Computed values

boron nitride (BN) (Fmm2), -3.6% biaxial strain parallel to (010), zero out-of-plane strain by GFN1-xTB (tight binding) (remark: without LO-TO splitting) => maximum zone-center phonon frequency (no LO-TO splitting) 1486 cm⁻¹; vs experimental value: unstrained BN (hexagonal, AA' stacking, P63/mmc): highest zone-centre phonon 1367 cm⁻¹ (infrared spectroscopy)
Na-Sn compound NaSn3 (Pm-3m) by AM05 (remark: without LO-TO splitting) => maximum zone-center phonon frequency (no LO-TO splitting) 172 cm⁻¹
titanium niobium nitride TiNbN2 (C2/m) by PET-OMAD-S (machine-learned potential) (remark: without LO-TO splitting) => maximum zone-center phonon frequency (no LO-TO splitting) 629 cm⁻¹
InBNP (P-6m2) by DFT-LDA (remark: without LO-TO splitting) => maximum zone-center phonon frequency (no LO-TO splitting) 783 cm⁻¹
lithium bismuth chloride LiBiCl4 (C2/m) by PBE+D3(BJ) (remark: without LO-TO splitting) => maximum zone-center phonon frequency (no LO-TO splitting) 267 cm⁻¹
Al3PAsSb (Cm) by PBE+D4 (remark: without LO-TO splitting) => maximum zone-center phonon frequency (no LO-TO splitting) 422 cm⁻¹
ordered InSe0.625S0.375 (Pm) by PET-OMat-S+D3(BJ) (machine-learned potential) (remark: without LO-TO splitting) => maximum zone-center phonon frequency (no LO-TO splitting) 277 cm⁻¹
Zn2NCl (P3m1), under biaxial strain of +2% in the (0001) plane by DFT-LDA (remark: without LO-TO splitting) => maximum zone-center phonon frequency (no LO-TO splitting) 627 cm⁻¹
AgCuCl2 (P3m1), +3.6% biaxial strain in the (0001) plane by MACE-MPA-0+D3(BJ) (machine-learned potential) (remark: without LO-TO splitting) => maximum zone-center phonon frequency (no LO-TO splitting) 247 cm⁻¹
ordered Cd0.5Zn0.5Te (R3m) by DFT-LDA (remark: without LO-TO splitting) => maximum zone-center phonon frequency (no LO-TO splitting) 182 cm⁻¹
BaTiCO (P3m1) by SevenNet-0 (machine-learned potential) (remark: doubtful: it relaxed to a cell whose proportions differ from the given one's by over 8%; without LO-TO splitting) => maximum zone-center phonon frequency (no LO-TO splitting) 619 cm⁻¹
indium gallium aluminum antimonide In3GaAl2Sb6 (P-4m2), under biaxial strain of +2% in the (001) plane by MACE-MPA-0 (machine-learned potential) (remark: without LO-TO splitting) => maximum zone-center phonon frequency (no LO-TO splitting) 274 cm⁻¹
ordered Ta0.5Nb0.5P (Pmm2) by GGA-PBEsol (remark: without LO-TO splitting) => maximum zone-center phonon frequency (no LO-TO splitting) 394 cm⁻¹
ordered Sn0.5Ge0.5 (F-43m) by GGA-PBEsol (remark: without LO-TO splitting) => maximum zone-center phonon frequency (no LO-TO splitting) 228 cm⁻¹
strontium aluminum silicide SrAl2Si2 (P-3m1), [0001] axis strained uniaxially by +1% by GGA-PBEsol (remark: without LO-TO splitting) => maximum zone-center phonon frequency (no LO-TO splitting) 368 cm⁻¹
β-cristobalite silicon dioxide (I-42d), under biaxial strain of +0.5% in the (001) plane by GGA-PBE (remark: without LO-TO splitting) => maximum zone-center phonon frequency (no LO-TO splitting) 1105 cm⁻¹; vs experimental value: unstrained SiO2 (rutile (stishovite), P42/mnm): highest zone-centre phonon 967 cm⁻¹ (Raman scattering)
ordered AlP0.75As0.25 (Pm) by GFN1-xTB (tight binding) (remark: without LO-TO splitting) => maximum zone-center phonon frequency (no LO-TO splitting) 394 cm⁻¹
tantalum aluminum carbide Ta3AlC (Pm-3m) by GGA-PBEsol (remark: without LO-TO splitting) => maximum zone-center phonon frequency (no LO-TO splitting) 714 cm⁻¹
MgZnSSe (P3m1), +3% biaxial strain parallel to (0001), zero out-of-plane strain by GGA-PBE (remark: without LO-TO splitting) => maximum zone-center phonon frequency (no LO-TO splitting) 308 cm⁻¹
chromium aluminum hafnium nitride CrAlHfN3 (I4mm) by MACE-MPA-0 (machine-learned potential) (remark: without LO-TO splitting) => maximum zone-center phonon frequency (no LO-TO splitting) 603 cm⁻¹
ordered Sn0.5Ge0.5S (P4/mmm) by GGA-PBEsol (remark: without LO-TO splitting) => maximum zone-center phonon frequency (no LO-TO splitting) 176 cm⁻¹
ZrSnSe3Te, ultrathin sheet, isotropic in-plane strain of +3% by DFT-LDA (remark: without LO-TO splitting) => maximum zone-center phonon frequency (no LO-TO splitting) 244 cm⁻¹
Ga4P3As (P-4m2), -2.4% biaxial strain in the (001) plane by PBE+D3 (remark: without LO-TO splitting) => maximum zone-center phonon frequency (no LO-TO splitting) 385 cm⁻¹
Rb2SnBr3I3 (Fmm2) by PET-MAD-S 1.6 (machine-learned potential) (remark: without LO-TO splitting) => maximum zone-center phonon frequency (no LO-TO splitting) 205 cm⁻¹